C40 NbSi₂, -3.6% biaxial strain in the (0001) plane by DFT-r2SCAN → V/N 13.7 Å³ per atom [measured: unstrained NbSi2 (P6222): volume = 14.60 Å³/atom (diffraction)]
pyrochlore Mn₂Lu₂O₇ by PBE+U → V/N 11.0 Å³ per atom
hexagonal NiMg₂, -1.2% biaxial strain in the (11-20) plane by DFT-PBE → V/N 16.9 Å³ per atom [measured: unstrained NiMg2 (P6222): volume = 17.25 Å³/atom (diffraction)]
Co₆TiGe₆ in P6/mmm, No. 191 by DFT-PBE → V/N 13.0 Å³ per atom
LaLi2ScO4 in C2/m, at 10 GPa by DFT-PBEsol → V/N 10.9 Å³ per atom
ReMoP₂Cl₂ in Cm, No. 8 by PBE+D3(BJ) → V/N 17.5 Å³ per atom
Zr₂CS MAX phase, at 5 GPa by MACE-MPA-0 (machine-learned potential) → V/N 15.1 Å³ per atom [measured: Zr2CS (P63/mmc) at ambient pressure: volume = 15.12 Å³/atom (diffraction)]
Cd₃SnSe₂Te₂ in P4mm, No. 99, +1% biaxial strain in the (001) plane by rev-vdW-DF2 → V/N 27.0 Å³ per atom
β-Co, at 20 GPa by EAM (force field) → V/N 10.2 Å³ per atom [measured: Co (Fm-3m) at ambient pressure: volume = 11.13 Å³/atom (291 K, diffraction)]
LaCo2NiIn6 in Pmmn by DFT-PBE → V/N 20.6 Å³ per atom
fcc Ag by MEAM (force field) → V/N 16.9 Å³ per atom [measured: volume = 17.05 Å³/atom (293 K, diffraction)]
In₂PdLi in Fm-3m, No. 225 by DFT-PBEsol → V/N 17.3 Å³ per atom
VTaSe₅ in I4mm, No. 107, at 8 GPa by SevenNet-0 (machine-learned potential) → V/N 22.8 Å³ per atom
MoAg in Cmmm by PET-OMat-S (machine-learned potential) → V/N 16.4 Å³ per atom
Nb₃Ti₂HfN₆ in C2/m, No. 12, -2% uniaxial strain along [001] by DFT-PBEsol → V/N 10.2 Å³ per atom
PdFeTe2Se2 in P2/m by DFT (LDA) → V/N 20.9 Å³ per atom